Simulation summary

Formula & Space group & Theory & Remark & Spin moment of nickel [μB] & experimental value \\
\hline
alpha-NiS & P6$_{3}$/mmc & HSE06 & - & 1.47 & ordered moment = 1.66 μB (for Ni, 4.2 K, neutron powder diffraction) \\
trirutile-type NiO$_{6}$Ta$_{2}$ & - & PBE & - & 1.55 & ordered moment = 1.6 μB (for Ni, 1.5 K, neutron powder diffraction) \\
NiPS3 & C2/m & BEEF-vdW & - & 1.23 & ordered moment = 1.05 μB (monoclinic layered honeycomb, for Ni, quoted from earlier experiment) \\
NiO$_{4}$W & P2/c & r2SCAN & - & 1.63 & ordered moment = 2.25 μB (for Ni, by neutron diffraction, on a single crystal) \\
NiO$_{4}$S & Cmcm & r²SCAN+D3 & - & 1.68 & ordered moment = 2.1 μB (CrVO4 type, for Ni, neutron diffraction) \\
BaNiF4 & Cmc21 & r²SCAN+D4 & - & 1.68 & ordered moment = 2 μB (for Ni, roughly, at 4.2 K, by neutron diffraction, on a powder) \\
Ni$_{2}$O$_{4}$Si spinel & - & r²SCAN0 & - & 1.75 & Ni2O4Si (Pnma): ordered moment = 2.08 μB (for Ni, 2 K, neutron powder diffraction) \\
B$_{2}$Nd$_{3}$Ni$_{13}$ & P6/mmm & vdW-DF-cx & 4f moments left out & 0.24 & - \\